DFT results

Within WC, VFe2Al (Fm-3m) (+2% biaxial strain in the (110) plane, other dimensions held) (remark: without LO-TO splitting) is found to have a highest Γ-point phonon frequency of 375 cm-1.

Within PBE+D3(BJ), Mg2Zn2TeSe3 (Fmm2) (+0.75% equibiaxial strain in (001)) is found to have a directionally averaged hole effective mass (harmonic mean) of 0.355 mₑ.

InGaSeTe (Ima2) was studied in PBEsol, where its cell length a equals 6.452 Å, its b equals 8.136 Å, its lattice constant c equals 8.110 Å, its density equals 6.101 g/cm3, its mean distance to the closest neighbouring atom equals 2.691 Å and its minimum distance from Ga to its nearest neighbors equals 2.443 Å.

GaAlP2 (gallium aluminum phosphide) (R3m) (+3.6% equibiaxial strain in (0001)) was studied in LDA, where its strain energy per atom equals 30.21 meV atom⁻¹ and its mean in-plane stress σ_∥ (positive = tensile) equals 6.398 GPa.

Hg2ZnTe3 (mercury zinc telluride) (C2) (+1% equibiaxial strain in (001)) was studied in PBE (remark: doubtful), where its electron effective mass m* equals 0.24 mₑ.

Ca6MgTl (R-3m) was studied in r2SCAN, where its cell length a equals 5.802 Å, its lattice constant c equals 28.41 Å, its density equals 2.822 g/cm3, its mean distance to the closest neighbouring atom equals 3.493 Å, its minimum distance from Tl to its nearest neighbors equals 3.449 Å and its distance from Tl to its farthest first-shell neighbor equals 3.527 Å.

Within PET-MAD-S 1.6 (machine-learned potential), the Ag-Ni-Sn compound Ag2NiSn (P4/nmm) (+2% equibiaxial strain in (110)) is found to have a strain energy per atom of 3.007 meV atom⁻¹ and a mean in-plane stress σ_∥ (positive = tensile) of 1.521 GPa.

A nanosheet of InGa5Te6 (indium gallium telluride) was studied in LDA, where its valence band maximum below the vacuum level equals 5.05 eV.

FeNiAs2O8 (Pc) was studied in PBE+U, where its cell length a equals 8.782 Å, its b equals 5.377 Å, its lattice constant c equals 9.096 Å and its cell angle beta (conventional cell) equals 107.3 degrees.

Within PBEsol, the W-Mo-Co compound W3Mo3Co7 (R3m) is found to have a volume of 12.3 Å3/atom.

fluorite-type CrH2 (at the lattice parameters of VH2) was studied in r2SCAN, where its electronic density of states near the Fermi level (within about 0.2 eV) equals 0.243 states/eV per atom, its mean magnitude of the group velocity on the Fermi surface equals 5.288 10⁵ m/s, its degree of spin polarisation around E_F equals 24.51 % and its max. atomic spin moment m_s equals 2.463 μB.

CsTlP2S6 (Imm2) (+1.2% equibiaxial strain in (100)) was studied in PBEsol, where its strain energy per atom equals 0.530 meV atom⁻¹ and its mean in-plane stress σ_∥ (positive = tensile) equals 0.324 GPa.

Li2ZrN2 (P-3m1) was studied in GW (G₀W₀@PBE), where its calculated smallest valence-to-conduction band gap at the same k-point equals 3.307 eV.

Within MACE-MPA-0 (machine-learned potential), Sn3N4 (tin nitride) (I-43d) is found to have an empirically estimated Vickers hardness of 5.987 GPa. Experiment gives Sn3N4 (Fd-3m) a Vickers hardness of 11 GPa (load 1 N).

Within PBEsol, ScInN2 (scandium indium nitride) (P3m1) (-3% equibiaxial strain in (0001)) is found to have a cell length a of 3.430 Å, a lattice constant c of 5.656 Å, a density of 5.412 g/cm3, a mean distance to the closest neighbouring atom of 2.092 Å, a minimum distance from N to its nearest neighbors of 2.076 Å and a distance from N to its farthest first-shell neighbor of 2.165 Å.

SnGeO4 (Pnc2) (+3% equibiaxial strain in (001)) was studied in revTPSS, where its electron effective mass m* equals 0.15 mₑ.

AgCrSeTe (R3m) (at 2 GPa) was studied in CHGNet 0.3.0 (machine-learned potential), where its volume equals 26.7 Å3/atom.

In2GaAs3 (indium gallium arsenide) (I-4m2) (-2.4% equibiaxial strain in (001)) was studied in PBE, where its volume equals 26.9 Å3/atom.

Within PBE, Rb3NbO8 (rubidium niobium oxide) (I-42m) is found to have a cell length a of 7.182 Å, a lattice constant c of 8.263 Å, a density of 3.719 g/cm3 and a mean distance to the closest neighbouring atom of 1.895 Å. In experiments on it, a = 7.061, c = 8.063 Å (single crystal, single-crystal X-ray diffraction).

Ru6GeSi2 (P-62m) was studied in PBE, where its density equals 9.713 g/cm3, its mean distance to the closest neighbouring atom equals 2.396 Å, its cell length a equals 6.126 Å, its lattice constant c equals 3.868 Å and its Ru-site bond distance averaged over the first neighbor shell equals 2.739 Å.

Within rev-vdW-DF2, WMoSe2Te2 (P-6m2) (+2.4% biaxial strain in the (0001) plane, other dimensions held) (remark: doubtful: the gap is so narrow that the bands may be inverted) is found to have an electron effective mass m* of 0.65 mₑ.

Within PBE, ZrTaN2 (P-6m2) (on the lattice of ZrMoN2) is found to have an electronic density of states near the Fermi level (within about 0.2 eV) of 0.449 states/eV per atom and a mean magnitude of the group velocity on the Fermi surface of 6.212 10⁵ m/s.

Within PBEsol, Pb2ZrNbO6 (P4/mmm) is found to have a density of 8.420 g/cm3, a mean distance to the closest neighbouring atom of 2.198 Å, a cell length a of 4.090 Å, a lattice constant c of 8.188 Å and a mean distance d_avg of the 6 nearest atoms from the Nb site of 2.028 Å.

WMoTe4 (tungsten molybdenum telluride) (P-6m2) was studied in LDA, where its directionally averaged hole effective mass (harmonic mean) equals 1.242 mₑ.

Si6C5Ge (P3m1) was studied in LDA, where its ΔE_f equals -0.04 eV/atom.

ScBP2 (P-3m1) (+1.5% strain along [0001], no Poisson relaxation) was studied in PBE+D3(BJ), where its calculated E_g equals 0.00 eV.

CsSn2Cl5 (I4/mcm) (-1% biaxial strain in the (001) plane) was studied in PBE, where its calculated smallest valence-to-conduction band gap at the same k-point equals 3.184 eV.

NaCl-type SnSb (+2% equibiaxial strain in (001)) was studied in r2SCAN, where its density equals 6.657 g/cm3, its mean distance to the closest neighbouring atom equals 3.057 Å, its minimum distance from Sb to its nearest neighbors equals 3.057 Å, its distance from Sb to its farthest first-shell neighbor equals 3.132 Å and its ε_zz (z normal to the (001) plane) equals -0.431 %. Experimentally, unstrained SnSb (B1, Fm-3m) has a density of 6.94 g/cm³.

Within PBEsol, CaZnMnO4 (calcium zinc manganese oxide) (I4mm) (remark: doubtful) is found to have a calculated E_g of 0.70 eV.

Within SevenNet-0 (machine-learned potential), epsilon-FeSi (-3% [111] uniaxial strain) is found to have a volume of 10.9 Å3/atom.

Within SevenNet-l3i5+D3(BJ) (machine-learned potential), HfZr3O8 (hafnium zirconium oxide) (I-42m) (12 GPa) (remark: without LO-TO splitting) is found to have a highest Γ-point phonon frequency of 701 cm-1.

Within PBEsol0, InGa5As6 (P3m1) (-3% uniaxial strain along [0001], other dimensions held) is found to have a calculated E_g of 1.53 eV.